[PBE] BN (F-43m): effective isotropic shear modulus μ = 381 GPa, E_iso = 852 GPa, Poisson's ratio (polycrystalline average) = 0.118, elastic constant C11 = 779 GPa, elastic constant C12 = 169 GPa, elastic constant C13 = 169 GPa [lab value: shear modulus = 409 GPa (cubic), Young's modulus = 909 GPa (cubic, polycrystal, 298 K), Poisson's ratio = 0.15 (cubic), C11 = 820 GPa (cubic, 298 K), C12 = 190 GPa (cubic (c-BN))]
[r2SCAN+D4] SSiZr (P4/nmm, #129): effective isotropic shear modulus μ = 97.1 GPa, E_iso = 235 GPa, Poisson's ratio (polycrystalline average) = 0.213, elastic constant C11 = 278 GPa, elastic constant C12 = 74.0 GPa, elastic constant C13 = 81.3 GPa
[PBE] Fe4LaSb12 (Im-3, #204): effective isotropic shear modulus μ = 57.1 GPa, E_iso = 141 GPa, Poisson's ratio (polycrystalline average) = 0.231, elastic constant C11 = 190 GPa, elastic constant C12 = 35.6 GPa, elastic constant C13 = 35.6 GPa [lab value: shear modulus = 57 GPa (skutterudite, 298 K, 99% dense), Young's modulus = 141 GPa (ultrasound and nanoindentation), Poisson's ratio = 0.23 (skutterudite, 298 K, 99% dense)]
[r2SCAN] B2 RuAl (Pm-3m): effective isotropic shear modulus μ = 116 GPa, E_iso = 297 GPa, Poisson's ratio (polycrystalline average) = 0.278, elastic constant C11 = 347 GPa, elastic constant C12 = 160 GPa, elastic constant C13 = 160 GPa [lab value: shear modulus = 106 GPa (polycrystal, experimental column of Table 8), Young's modulus = 271 GPa (polycrystal, experimental column of Table 8), Poisson's ratio = 0.28 (polycrystal, experimental column of Table 8)]
[MS2] zinc-blende GaP (F-43m): effective isotropic shear modulus μ = 56.9 GPa, E_iso = 140 GPa, Poisson's ratio (polycrystalline average) = 0.229, elastic constant C11 = 139 GPa, elastic constant C12 = 59.3 GPa, elastic constant C13 = 59.3 GPa [lab value: shear modulus = 56.5 GPa, Young's modulus = 140 GPa, Poisson's ratio = 0.31 (single crystal), C11 = 141.2 GPa (single crystal, 300 K), C12 = 62.03 GPa]
[HSE06] Mn3O4 (I41/amd): effective isotropic shear modulus μ = 52.8 GPa, E_iso = 141 GPa, Poisson's ratio (polycrystalline average) = 0.333, elastic constant C11 = 285 GPa, elastic constant C12 = 81.7 GPa, elastic constant C13 = 101 GPa
[vdW-DF3-opt2] Ti2SnC MAX phase (P63/mmc): effective isotropic shear modulus μ = 97.1 GPa, E_iso = 238 GPa, Poisson's ratio (polycrystalline average) = 0.224, elastic constant C11 = 271 GPa, elastic constant C12 = 85.8 GPa, elastic constant C13 = 76.6 GPa [lab value: shear modulus = 83.9 GPa, Young's modulus = 207.4 GPa, Poisson's ratio = 0.24]
[HSE06+D3] zircon O4TbV: effective isotropic shear modulus μ = 54.4 GPa, E_iso = 145 GPa, Poisson's ratio (polycrystalline average) = 0.337, elastic constant C11 = 274 GPa, elastic constant C12 = 50.5 GPa, elastic constant C13 = 91.6 GPa [lab value: C11 = 240 GPa, C12 = 55 GPa]